First-principles data

Calculations on wurtzite BP with HSE06 hybrid DFT yield a calculated smallest direct gap of 3.669 eV. As measured, BP (F-43m) has a smallest direct gap of 4.25 eV (film, photo- and electroreflectance).
With PET-OMat-S (machine-learned potential), we obtain for rhombohedral CoNiSi₄ (space group No. 166) (uniaxial [0001] strain of +3%) an energy relative to the unstrained cell of 5.219 meV/atom and a uniaxial stress, positive in tension of 4.059 GPa.